PBEsol run on CuAl3(10-10) surface (P-3m1), d_slab = 7.2 Å finished: WF = 4.0 eV
PBEsol run on MoSn2 (P6222), (0001) surface, 12.3 Å film finished: WF = 4.3 eV
r2SCAN+rVV10 run on ZnCd2Hg3S3Te3(010) surface (Cm), d_slab = 19.5 Å finished: electron affinity = 5.0 eV
optB88-vdW run on GST-124 (R3m), sheet, 2-layer stack (remark: doubtful) finished: valence band maximum below the vacuum level = 5.2 eV
PBEsol run on Sn2CGe (R3m) finished: average DOS within approximately ±0.4 eV of the Fermi level = 0.207 states/eV per atom
PET-OMat-S (machine-learned potential) run on Ni3FePd5Co3 (P31m) finished: Hill shear modulus = 66.20 GPa, Young's modulus (Voigt–Reuss–Hill average) = 173.3 GPa, maximum zone-centre vibrational frequency of the computational cell = 251.9 cm⁻¹, ΔH_mix relative to NiFe2Co (P-6m2) and NiPd2Co (P-6m2) = -26.04 meV per atom
r²SCAN run on TiNbC2(110) surface (P4/mmm), d_slab = 11.0 Å finished: average DOS within approximately ±0.2 eV of the Fermi level = 0.325 states/eV per atom
PBEsol run on Li4Rh2ZnPb (R3m) finished: average DOS within approximately ±0.4 eV of the Fermi level = 0.340 states/eV per atom
PBEsol run on lithium metatitanate (C2/c) finished: lattice constant a = 5.136 angstrom, unit-cell parameter b = 8.558 angstrom, c-axis lattice parameter = 5.020 angstrom, crystallographic density Dx = 3.560 g/cm3, average nearest-neighbor distance = 1.981 angstrom, β (conventional cell) = 111.9 degrees; vs observed: Li2TiO3 (β, C2/c): density = 3.412 g/cm³ (ceramic, biphasic sample, nominal 50 mol% Li2TiO3 in Li4SiO4, XRD Rietveld refinement)
rev-vdW-DF2 run on tungstenite (tungsten(IV) sulfide) (P6_3/mmc), sheet, 3-layer stack finished: cleavage energy = 0.4 J/m^2
PET-MAD-S 1.6 (machine-learned potential) run on Cd3F2Br4(100) surface (I4/mmm), d_slab = 11.9 Å finished: surface energy = 0.2 J/m^2
PBE run on dicobalt silicide (Pnma) finished: cell volume per atom = 11 Å3/atom; vs observed: volume = 10.89 Å³/atom (diffraction)